Formula, Symmetry, System, observed, Functional, Remark, Result
In3Ga4AlSb8, Pm, "neutral In-on-Ga antisite (site 4 of 4), 32-atom cell", -, HSE06, -, calculated widest gap near the Fermi level 0.452 eV; calculated gap between filled and empty levels 0.452 eV
Sr₄Zn₃F₁₄, P6̄2m, "Cl on the F site (site 4 of 4), 1 of 28 replaced", -, sX-LDA, -, calculated widest gap near the Fermi level 7.011 eV; calculated gap between filled and empty levels 7.011 eV
LiTl₂GaF₆, P3̄m1, "neutral Tl vacancy, 30-atom supercell", -, evGW@r2SCAN, doubtful, calculated widest gap near the Fermi level 4.237 eV
In3Al3As4Sb2, Cm, -, -, M05, -, calculated widest gap near the Fermi level 1.508 eV; calculated gap between filled and empty levels 1.508 eV
RbSO2H, C2/m, "Ra substituting for Rb (5-fold site), 1 in 8", -, DD-PBE0, -, calculated widest gap near the Fermi level 3.869 eV; calculated gap between filled and empty levels 3.869 eV; net spin moment of the cell 1 μB; largest spin moment on one atom 0.372 μB
Ti₂PtNiGe₂, P4̄m2, -, -, evGW0@PBEsol, -, calculated widest gap near the Fermi level 0.413 eV; calculated gap between filled and empty levels 0.413 eV
Ba₅Ta₄O₁₅, P3̄m1, "Au on the Ta site (3-fold site), 1 of 4 replaced", "undoped Ba5Ta4O15 (P-3m1): band gap 3.98 eV (powder, UV-vis diffuse reflectance)", HSE06, -, calculated widest gap near the Fermi level 3.004 eV; calculated gap between filled and empty levels 3.004 eV
SnSi₅Ge₆, P2, "neutral Sn-on-Ge antisite (next to 4 Si), 24-atom supercell", -, PBE0, -, calculated widest gap near the Fermi level 1.490 eV; calculated gap between filled and empty levels 1.490 eV
Al₆As₅Sb, C222, "neutral Al vacancy (next to 3 As and 1 Sb), 24-atom supercell", -, HSE06, -, calculated widest gap near the Fermi level 1.050 eV; calculated gap between filled and empty levels 0.000 eV
Cd₅HgSeTe₅, P3m1, -, -, HSE06, -, calculated widest gap near the Fermi level 0.892 eV; calculated gap between filled and empty levels 0.892 eV
Tl₃PO₄, P6₃, "Sb on the P site, 1 of 4 replaced", -, HSE06, -, calculated widest gap near the Fermi level 3.262 eV; calculated gap between filled and empty levels 3.262 eV
Bi₂Se₂Te, -, freestanding sheet, -, HSE06, -, calculated widest gap near the Fermi level 1.484 eV; calculated gap between filled and empty levels 1.484 eV